Computed values

CsCl-type AlRu, W substitutional on Al (W_Al), site fraction 1/16 | r2SCAN | density of states within about 0.4 eV of the Fermi level: 0.672 states/eV per atom
Ga₃Fe₄V (I4/mmm), Zn substitutional on Ga (Zn_Ga) (site 2 of 2), site fraction 1/15 | r2SCAN (remark: doubtful: it includes the strain energy of another functional's geometry) | substitution energy: 0.21 eV
SnBe₂SiAs₄ (I-4), Cu substitutional on Be (Cu_Be) (site 2 of 2), site fraction 1/10 | SevenNet-l3i5 (machine-learned potential) | substitution energy: 0.81 eV
AlNiP (F-43m) | HSE06 | calculated band gap: 0.00 eV
Al₂Nb₃ZrC₂ (P3m1) | HSE06 | density of states within about 0.2 eV of the Fermi level: 0.334 states/eV per atom
(101)-oriented Ni₅Co surface (P4/mmm), 7.1 Å slab | r2SCAN | mean distance to the nearest neighbour: 2.368 Å | distance between the film's outermost nuclei: 6.156 Å | shortest distance between two atoms: 2.309 Å
(11-20)-oriented GeS surface (R3m), 5.6 Å slab | PBEsol+SOC | electron affinity: 4.13 eV [measured: GeS (Pnma): electron affinity 4.11 eV (photoemission ionisation energy minus band gap)]
GaIn₇P₇Sb (Cm) | r2SCAN | lattice constant a: 27.53 Å | lattice constant b: 4.189 Å | lattice constant c: 7.268 Å
AgScRb₂F₆ (R-3), neutral Sc-on-Ag antisite (Sc_Ag), supercell of 40 atoms | PBEsol (remark: doubtful: the moment doesn't fit the electron count, so bands are partly filled on this k-mesh) | net spin moment of the cell: 0.594 μB | largest spin moment on one atom: 0.457 μB
Ti₄SrO₈ (R-3m), Y substitutional on Sr (Y_Sr), site fraction 1/4 | r2SCAN | lattice constant a: 5.893 Å | lattice constant c: 17.56 Å | mean distance from the doped site to its 6 nearest neighbours: 2.357 Å | change in volume per atom: -2.687 %
InZn₄Pt₃Sr₂ (C222), Cd substitutional on Zn (Cd_Zn) (site 1 of 3), site fraction 1/12 | BEEF-vdW | density of states within about 0.4 eV of the Fermi level: 0.395 states/eV per atom
Cs2CaI4 (I4/mmm) | optPBE-vdW | mean electron effective mass: 0.35 electron masses
(010)-oriented MoSc₅N₆ surface (C2/m), 14.0 Å slab | HSE12s | calculated band gap: 0.00 eV
Ga₄NiCa (Pmma), Au substitutional on Ni (Au_Ni), site fraction 1/4 | r2SCAN+SOC | density of states within about 0.4 eV of the Fermi level: 0.318 states/eV per atom
Ag₅La (F-43m), neutral B interstitial (Bᵢ), supercell of 24 atoms | WC | density of states within about 0.4 eV of the Fermi level: 0.469 states/eV per atom
Re₂Mo₂S₅Te₃ (Pm), As substitutional on S (As_S) (site 4 of 5), site fraction 1/10 | r2SCAN+rVV10 | substitution energy: 0.64 eV
Al₈Ir₁₅RuTi₈ (I-4m2) | vdW-DF-cx | density of states within about 0.4 eV of the Fermi level: 0.277 states/eV per atom
GeSi₁₁ (R3), Sn substitutional on Ge (Sn_Ge), site fraction 1/4 | vdW-DF2 | substitution energy: 0.61 eV
Zr4AuGa (P4/mcc) | PBEsol | lowest optical phonon at the zone centre (negative if imaginary): 75.27 cm⁻¹
Al₅ZnSc₆ (Cmmm), neutral N interstitial (Nᵢ), supercell of 36 atoms | GAM | density of states within about 0.4 eV of the Fermi level: 0.487 states/eV per atom
blue gold (In₂Au), Y substitutional on Au (Y_Au), site fraction 1/8 | r2SCAN | substitution energy: 1.40 eV
Fe₁₃Ge₃ (Pm-3m), Au substitutional on Ge (Au_Ge), site fraction 1/6 | PBEsol | density of states within about 0.4 eV of the Fermi level: 0.969 states/eV per atom | spin polarisation near the Fermi level: -13.44 % | net spin moment of the cell: 52.72 μB | largest spin moment on one atom: 2.491 μB
Sb₄STe₅ (Pm), As substitutional on Te (As_Te) (site 2 of 5), site fraction 1/20 | PBEsol+D3 (remark: doubtful: it includes the strain energy of another functional's geometry) | substitution energy: 0.69 eV
TaFeIr6 (Pmma) | PET-OMat-S (machine-learned potential) (remark: not the ground state) | formation energy: -0.35 eV per atom
ScY₃C₂Se₂ (P3m1) | PBEsol | bulk modulus: 109 GPa
TaNbWMo (P4mm), (110) surface, 4.5 Å film | vdW-DF-C09 | density of states within about 0.2 eV of the Fermi level: 1.452 states/eV per atom
Zn₃CdMg₂S₆ (Cm), neutral Cd-on-Mg antisite (Cd_Mg) (site 2 of 2), supercell size: 24 atoms, reference: pure elements | PBEsol (remark: doubtful: it relaxed to a cell whose proportions differ from the given one's by over 8%) | formation energy: 1.62 eV
ZnPt₄Mg₃ (C2/m), Ca substitutional on Mg (Ca_Mg) (next to 8 Pt and 4 Zn), site fraction 1/12 | r2SCAN | lattice constant a: 5.885 Å | lattice constant b: 5.876 Å | lattice constant c: 7.697 Å | mean distance from the doped site to its 12 nearest neighbours: 2.858 Å | change in volume per atom: 1.913 %
Ca4Sb2N (I4/mmm), (100) surface, 7.1 Å film | r2SCAN+SOC (remark: doubtful: it includes the strain energy of another functional's geometry) | surface energy: 0.82 J/m²
Al₂CuAg₂ (Imm2), neutral Ag-on-Al antisite (Ag_Al) (next to 2 Ag, 6 Al and 4 Cu), supercell of 35 atoms | BEEF-vdW | density of states within about 0.4 eV of the Fermi level: 0.289 states/eV per atom
Al₃Ru₂ (I4/mmm), Pt substitutional on Al (Pt_Al) (next to 6 Al and 8 Ru), 3.7% Pt-doped | r2SCAN | density of states within about 0.4 eV of the Fermi level: 0.274 states/eV per atom
Al₃Ga₇ (P-1), neutral Ga vacancy (V_Ga) (site 2 of 4), supercell of 30 atoms | HSE06 | density of states within about 0.4 eV of the Fermi level: 0.349 states/eV per atom